First-principles data

## LiPO3 (R3m)
SevenNet-l3i5+D3(BJ) (machine-learned potential) results
volume per atom: 14.2 Å³/atom
measured: LiPO3 (P21/c): volume = 11.91 Å³/atom (diffraction)

## Ti2CuAl3 (Cm), -0.75% biaxial strain in the (010) plane
r²SCAN results
lattice parameter a: 8.972 angstrom
lattice parameter b: 3.855 angstrom
unit cell dimension c: 5.555 angstrom
density: 4.439 g/cm³
average distance from each atom to its closest neighbor: 2.682 angstrom
d<sub>min</sub>(Ti–first shell): 2.688 angstrom

## Mn1 Ni2 Pt1 (Pmmm, no. 47), -1% uniaxial strain along [001]
PBE results
DOS near E<sub>F</sub> (about ±0.2 eV): 1.173 states/eV per atom
Fermi velocity averaged over the Fermi surface: 2.403 10⁵ m/s
degree of spin polarisation around E<sub>F</sub>: -19.07 %
maximum atom-resolved spin moment: 3.494 Bohr magnetons
strain energy E<sub>s</sub>: 0.850 meV atom⁻¹
σ (uniaxial, tension positive): -2.384 GPa

## Ga2Al2AsSb3 (P-4m2)
PBEsol results
lattice parameter a: 4.265 angstrom
unit cell dimension c: 12.08 angstrom
density: 4.790 g/cm³
average distance from each atom to its closest neighbor: 2.597 angstrom